DFT results

| crystal | symmetry | case | experimental value | functional | remark | result |
|---|---|---|---|---|---|---|
| Pt1 S1 Se3 V1 | P3m1, No. 156 | - | - | DFT (LDA) | - | volume 18.9 Å³/atom |
| S1 Sb1 | P-3m1, No. 164 | +1% (0001) biaxial strain | - | PBEsol+D3 | doubtful: it relaxed to a cell whose proportions differ from the given one's by over 8% | energy relative to the unstrained cell 1.432 meV/atom; mean in-plane stress, positive in tension 0.916 GPa |
| SnO2 | Ama2 | - | SnO2 (P42/mnm): volume 11.92 Å³/atom (diffraction) | MACE-MPA-0 (machine-learned potential) | - | volume 23.3 Å³/atom |
| Ga6 Hf10 N1 | P-31m, No. 162 | [11-20], [1-100] shear strain component = +1.5% | - | DFT-r2SCAN | - | mean distance to the nearest neighbour 2.568 Å; shortest distance from Ga to its first shell of neighbours 2.726 Å; longest distance from Ga to its first shell of neighbours 3.477 Å |
| Fe1 V6 W1 | Amm2, No. 38 | - | - | DFT-HSE06 | - | formation energy 0.06 eV/atom |
| V4 W1 | R-3m, No. 166 | - | - | DFT-r2SCAN | - | density of states within about 0.2 eV of the Fermi level 1.379 states/eV per atom |
| nickel ditelluride (NiTe$_2$) | R-3m, No. 166 | - | - | r2SCAN-L | - | density of states within about 0.2 eV of the Fermi level 0.657 states/eV per atom; mean Fermi velocity 4.045 10⁵ m/s |
| Hg1 Pb5 S6 | C2/m, No. 12 | +0.8% (001) biaxial strain | - | DFT-r2SCAN | - | calculated smallest direct gap 1.224 eV |